DFT results

## Ga-substituted Al0.67Sc0.33N in the layered hexagonal phase, kept flat, with Ga at 8.33% cation-site occupancy, pinned to the wurtzite polymorph's (0001) surface mesh, biaxial in-plane strain of -1%, cation disorder from a single Al28Sc16Ga4N48 SQS
DFT-LDA results
remark: not checked against measurements
lattice constant a: 3.215 Å
unit-cell edge c: 4.493 Å

## B-doped wurtzite AlN with B on 4.17% of cation sites, (0001)-oriented film at +2% biaxial strain, single Al46B2N48 special quasirandom structure
r2SCAN+rVV10 results
remark: not checked against measurements
lattice constant a: 3.144 Å
unit-cell edge c: 4.881 Å

## Sn-substituted anatase TiO2 (4 Sn on Ti sites per 8 formula units), single stress-free SQS cell, P2221, axes as in undistorted anatase, a ≤ b
DFT-LDA results
remark: not checked against measurements
a: 3.836 Å
lattice constant b: 3.836 Å
cell parameter along the c axis: 10.021 Å
V/Z: 36.86 Å³

## polar orthorhombic (Pca21) HfO2 with Ce on 6.25% of the cation sites, fully relaxed, single Hf30Ce2O64 SQS
DFT (PBEsol) results
lattice constant a: 5.247 Å
b: 5.045 Å
unit-cell edge c: 5.071 Å

## polar Pca2₁ phase of ZrO2 with 6.25 cat.% La and compensating vacancies on 1.56% of O sites, (001)-oriented film at 0% biaxial strain, single Zr30La2O63 special quasirandom structure
DFT (PBEsol) results
remark: not checked against measurements
lattice constant a: 5.284 Å
b: 5.076 Å
unit-cell edge c: 5.117 Å

## zinc-blende-type GaN alloyed with Zn and Ti at cation fractions of 8.33% and 8.33%, respectively, fully relaxed, single Ga40Zn4Ti4N48 SQS
r2SCAN meta-GGA results
remark: not checked against measurements
lattice constant a: 4.515 Å

## LiIr (space group P-6m2, no. 187)
r2SCAN meta-GGA results
a: 2.649 Å
unit-cell edge length c: 4.365 Å
experimental value: a = 2.649, c = 4.397 Å (diffraction)

## Sn-substituted anatase TiO2 (7 Sn on Ti sites per 8 formula units), single SQS, zero stress, space group P-42m, ideal anatase axes with a ≤ b
r2SCAN+rVV10 results
remark: not checked against measurements
a: 3.959 Å
lattice constant b: 3.959 Å
cell parameter along the c axis: 10.170 Å
V/Z: 39.85 Å³

## Sc-substituted AlN in the layered hexagonal phase, kept flat, with Sc at 4.17% cation-site occupancy, fully relaxed, single Al46Sc2N48 SQS
r2SCAN+rVV10 results
lattice constant a: 3.308 Å
unit-cell edge c: 4.151 Å

## zinc blende GaN with Lu on 41.7% of the cation sites, stress-free, one quasi-random Ga28Lu20N48 cell
DFT (PBEsol) results
remark: not checked against measurements
lattice constant a: 4.741 Å

## Be and Ti co-doped wurtzite GaN (12.5% and 12.5% of cation sites, respectively), fully relaxed, single Ga36Be6Ti6N48 SQS
r2SCAN+rVV10 results
remark: not checked against measurements
lattice constant a: 3.154 Å
unit-cell edge c: 5.087 Å

## Mg and Ti co-doped wurtzite AlN (16.7% and 16.7% of cation sites, respectively), (0001)-oriented film at +1% biaxial strain, single Al32Mg8Ti8N48 special quasirandom structure
DFT (PBEsol) results
remark: not checked against measurements
lattice constant a: 3.225 Å
unit-cell edge c: 4.952 Å

## InBi (space group P4/nmm, no. 129)
r2SCAN meta-GGA results
remark: without dispersion, so weakly bound layers or chains may lie too far apart
a: 4.858 Å
unit-cell edge length c: 5.361 Å
experimental value: a = 5.005, c = 4.771 Å (diffraction)

## Sc-substituted GaN in the layered hexagonal phase, kept flat, with Sc at 8.33% cation-site occupancy, fully relaxed, single Ga44Sc4N48 SQS
r2SCAN meta-GGA results
lattice constant a: 3.340 Å
unit-cell edge c: 4.695 Å

## LaIrGe3 (space group I4mm, no. 107)
r2SCAN meta-GGA results
a: 4.451 Å
unit-cell edge length c: 10.094 Å
experimental value: a = 4.434 Å (single crystal, 300 K, single-crystal X-ray diffraction)

## perovskite SrTiO3 with 1 Y for Ti and 1 F for O in 4 formula units, lowest arrangement found, stress-free, space group P1, pseudocubic axes a ≤ b ≤ c
r2SCAN+rVV10 results
remark: not checked against measurements
a: 3.938 Å
lattice constant b: 4.003 Å
cell parameter along the c axis: 4.058 Å
V/Z: 63.98 Å³
mean octahedron–anion–octahedron bond angle: 162.7 deg
largest cell-angle deviation Δθ_max from 90°: 0.3 deg

## RP-structured Sr4Ti3O10, stress-free, space group Cmce, the ideal Ruddlesden-Popper cell's axes a ≤ b
r2SCAN+rVV10 results
remark: its symmetry isn't settled
a: 3.893 Å
lattice constant b: 3.893 Å
cell parameter along the c axis: 28.077 Å
V/Z: 212.79 Å³

## polar orthorhombic (Pca21) Hf0.5Zr0.5O2 with C on 3.12% of the cation sites, stress-free, one quasi-random Zr16Hf15CO64 cell
r2SCAN+rVV10 results
remark: not checked against measurements
lattice constant a: 5.250 Å
b: 5.045 Å
unit-cell edge c: 5.067 Å

## BaTiO3 perovskite with 2 Y on Ti sites and 1 oxygen vacancy per 8 f.u., stress-free P1 cell, most stable ordering found, pseudocubic frame with a ≤ b ≤ c
DFT-LDA results
remark: not checked against measurements
a: 4.038 Å
lattice constant b: 4.042 Å
cell parameter along the c axis: 4.078 Å
V/Z: 66.55 Å³
mean octahedron–anion–octahedron bond angle: 170.0 deg
largest cell-angle deviation Δθ_max from 90°: 0.2 deg

## B2 YCd (space group Pm-3m, no. 221)
r2SCAN meta-GGA results
a: 3.737 Å
experimental value: a = 3.719 Å (diffraction)

## Ca and Si co-doped wurtzite AlN (16.7% and 16.7% of cation sites, respectively), fully relaxed, single Al32Ca8Si8N48 SQS
DFT (PBEsol) results
remark: not checked against measurements
lattice constant a: 3.187 Å
unit-cell edge c: 5.080 Å

## polar Pca2₁ phase of HfO2 with 6.25 cat.% Sr and compensating vacancies on 3.12% of O sites, (001)-oriented film at -2% biaxial strain, single Hf30Sr2O62 special quasirandom structure
DFT (PBEsol) results
remark: not checked against measurements
lattice constant a: 5.149 Å
b: 4.922 Å
unit-cell edge c: 5.163 Å

## Be-substituted ZnO in the layered hexagonal phase, kept flat, with Be at 16.7% cation-site occupancy, fully relaxed, single Zn40Be8O48 SQS
r2SCAN+rVV10 results
remark: not checked against measurements
lattice constant a: 3.265 Å
unit-cell edge c: 4.602 Å

## L21 Ni2VAl
RPBE results
remark: the lattice has imaginary phonons at 295 K in one or more functionals
a: 5.8477 Å
experimental value: a = 5.8 Å